First-principles data

MgZn₅O₆ (P31m, #157), ε_biax = -0.75% in the (0001) plane; SevenNet-l3i5+D3(BJ) (machine-learned potential); E(ε) − E(0): 0.859 meV atom⁻¹; mean in-plane normal stress in the tension-positive convention: -1.523 GPa
InMnO₃ (P6₃/mmc, #194), ε_biax = -2.4% in the (0001) plane; DFT-LDA (remark: not the ground state); electronic density of states near the Fermi level (within about 0.2 eV): 0.171 states/eV per atom; spin polarization P close to the Fermi level: 4.85 %; largest single-site spin moment (m_max): 3.574 μ_B [measured: unstrained InMnO3 (hexagonal manganite, P63cm): ordered moment = 3.25 μB (for Mn, 1.5 K, neutron powder diffraction)]
FeSe (P6₃mc, #186); DFT-LDA; electronic density of states near the Fermi level (within about 0.2 eV): 0.858 states/eV per atom; average Fermi velocity: 2.602 10⁵ m/s; spin polarization P close to the Fermi level: -19.99 %; largest single-site spin moment (m_max): 1.207 μ_B
CsTe₂Se₆ (R-3m, #166); DFT-LDA; average volume per atom: 33.7 A^3/atom
ZrSnO₄ (P2₁, #4); GGA-PBE; heat of formation: -2.23 eV/atom
Pb2TeSe, sheet; HSE06@PBE (remark: doubtful); electron affinity (EA): 3.21 eV
Ga₇AlP₃As₅ (Cm, #8), ε_biax = -1.6% in the (001) plane; PBE0@PBE; calculated band gap: 2.44 eV
Sn₆SSe₃Te₂ (Cm, #8), cell parameters taken from Ge₆SSe₃Te₂; GGA-PBEsol; bulk modulus K: 101 GPa
Cu₄In₃ScO₈ (C2/m, #12); DFT-LDA (remark: doubtful); hole effective mass (harmonic mean over directions): 3.930 mₑ
Cs₂AgCuO₂ (C2/m, #12); GGA-PBEsol; bulk modulus K: 22 GPa
Ca3NiIrO6 (R-3c); PBE+U; total magnetic moment per atom: 0.09 μB/atom
GaAl₂N₃ (Cm, #8), uniaxial strain ∥ [100]: +2%; PET-MAD-S 1.6 (machine-learned potential); E(ε) − E(0): 4.079 meV atom⁻¹; uniaxial stress (tension positive): 5.952 GPa
Ba₂RuTaO₆ (P4/mmm, #123); r²SCAN; calculated band gap: 0.00 eV
Pb₂TiTaO₆ (P4/mmm, #123), uniaxial strain ∥ [100]: +1%; GGA-PBE; average volume per atom: 13.3 A^3/atom
TaNbMo₂S₈ (Imm2, #44), ε_biax = -1% in the (010) plane; rev-vdW-DF2; E(ε) − E(0): 3.236 meV atom⁻¹; mean in-plane normal stress in the tension-positive convention: -2.800 GPa
WZrS₄ (P222₁, #17); HSEsol (remark: doubtful: it includes the strain energy of another functional's geometry); energy difference ΔE with respect to the I-4 ordered configuration: -32.71 meV atom⁻¹
HfZrO4 (P-4m2), -1.5% biaxial strain in the (001) plane; DFT-LDA; E(ε) − E(0): 10.15 meV atom⁻¹; mean in-plane normal stress in the tension-positive convention: -9.911 GPa
cubic PbTiO3 (Pm-3m), started as Pmmm; WC (remark: doubtful: it includes the strain energy of another functional's geometry); structural energy difference relative to the Pm-3m form: -0.01 meV atom⁻¹
CdHgSSe (P3m1, #156); GGA-PBE (remark: without LO-TO splitting); maximum zone-center phonon frequency (no LO-TO splitting): 232 cm⁻¹
HfTaNbC₃ (P-3m1, #164), P-3m1 ordering, 33% unlike pairs; vdW-DF-C09 (remark: doubtful: it includes the strain energy of another functional's geometry); energy difference ΔE with respect to the P3m1 ordered configuration: 2.136 meV atom⁻¹
Mg₁₇Eu₂Ru₄ (I-42m, #121); PBE+U; heat of formation: 0.00 eV/atom
GeIn (Pm-3m, #221), cell parameters taken from PdIn; GGA-PBEsol; mean NN distance: 2.812 angstrom; mean distance between the germanium site and the 8 closest atoms: 2.812 angstrom
CsAuCuI₃ (Ama2, #40); WC; heat of formation: -0.81 eV/atom
TaW2ReS8 (P2/m); r2SCAN+D3(BJ); heat of formation: -0.73 eV/atom
Pb3HfTi2O9 (Cmmm); GGA-PBEsol; effective mass of electrons: 0.71 mₑ
ordered Ga₀.₅Al₀.₅Sb (R3m, #160), ε_biax = +0.5% in the (0001) plane; PET-MAD-S 1.6 (machine-learned potential); E(ε) − E(0): 0.485 meV atom⁻¹; mean in-plane normal stress in the tension-positive convention: 0.530 GPa
MgZn2O3 (Cmc21), Cmc21 order with 56% unlike pairs; MACE-MPA-0 (machine-learned potential); average volume per atom: 12.3 A^3/atom
CuGaS2 (P3m1); PET-OMAD-S (machine-learned potential); G_VRH: 26.32 GPa; E_Hill: 70.91 GPa; C11: 112.5 GPa; C12: 69.73 GPa; C13: 45.06 GPa; C33: 152.2 GPa
Hf2CuAl3 (Cm), -2% biaxial strain in the (001) plane; PET-MAD-S 1.6 (machine-learned potential); average volume per atom: 16.3 A^3/atom
Ga3Sc2AlPN5 (P3); mBJ; calculated band gap: 3.28 eV
Pb2ZrRuO6 (P4/mmm); LAK (remark: doubtful: it includes the strain energy of another functional's geometry); heat of formation: -2.03 eV/atom
FeCo₂PtNi₄ (P-4m2, #115); RPBE; electronic density of states near the Fermi level (within about 0.2 eV): 1.106 states/eV per atom; spin polarization P close to the Fermi level: -69.96 %; largest single-site spin moment (m_max): 2.820 μ_B